With r2SCAN+SOC, we obtain for Rh substituting for Pd in Pd3In in Pm-3m (1 in 24) a substitution energy E<sub>sub</sub> of 0.7 eV.
Calculations on Au<sub>5</sub>Ag<sub>6</sub>Ga(001) surface in Immm (thickness t = 6.0 Å) with r²SCAN yield a work function Φ of 4.6 eV.
Calculations on Zr<sub>2</sub>Ti<sub>2</sub>VN<sub>5</sub> in I4mm with GGA-PBEsol yield a near-Fermi-level density of states (DOS, window half-width ≈ 0.2 eV) of 0.516 states/eV per atom, a shear modulus (VRH average) of 167.0 GPa, a Young's modulus (Voigt–Reuss–Hill average) of 417.5 GPa, an elastic stiffness constant C<sub>11</sub> of 514.4 GPa, an elastic stiffness constant C<sub>12</sub> of 218.2 GPa and an elastic stiffness constant C<sub>13</sub> of 125.0 GPa.
Calculations on TiAlV<sub>2</sub>C<sub>4</sub> in C2/m with LDA yield a calculated band-gap energy of 0.0 eV.
Calculations on a neutral vacant carbon site (Va<sub>C</sub>) (next to 3 Mo and 3 Ti) in Ti<sub>2</sub>ZrMoC<sub>4</sub> in R3m (relative to the pure elements, supercell of 32 atoms) with BLYP (remark: doubtful: it includes the strain energy of another functional's geometry) yield a formation energy E<sub>f</sub> of -0.2 eV.
Calculations on a neutral In vacancy (next to 1 As and 3 N) in In3Ga3N4As2 in Cm (36-atom cell, from the pure elements) with r2SCAN+D4 yield a formation energy E<sub>f</sub> of 0.3 eV.
Calculations on an iron-on-arsenic substitution (Fe<sub>As</sub>) (8-fold site) in NbAs<sub>2</sub> in C2/m (sublattice concentration 1/24) with GGA-PBEsol yield a net spin magnetic moment per cell of 1.007 μB and a maximum atom-resolved spin moment of 2.054 μB.
With PET-OMat-S (machine-learned potential), we obtain for a cadmium-on-manganese substitution (Cd<sub>Mn</sub>) in Nb<sub>3</sub>MnS<sub>6</sub> in P6<sub>3</sub>22 (sublattice concentration 1/4) a substitution energy E<sub>sub</sub> of 0.4 eV.
Calculations on Ru<sub>4</sub>Ni in Immm with PET-OMat-S (machine-learned potential) yield a volume per atom of 13 Å3/atom.
With DD-r2SCANH, we obtain for wurtzite BP in P63mc a calculated largest spacing between adjacent energy levels near the Fermi level of 1.776 eV and a calculated E<sub>gap</sub> (HOMO-LUMO) of 1.776 eV. When BP (F-43m) is measured, the band gap is 2.0 eV (300 K).
With GGA-PBEsol, we obtain for Hf<sub>2</sub>TiN(010) surface in Immm (thickness t = 10.2 Å) a specific surface energy of 2.1 J m⁻².
Calculations on Co<sub>2</sub>Pd<sub>6</sub>Ni(001) surface in Fmmm (thickness t = 11.4 Å) with HSE (remark: doubtful: the cells may be in different spin or electronic states, so their differences needn't come from the stated change) yield a net magnetization of 0.8 μ_B/atom.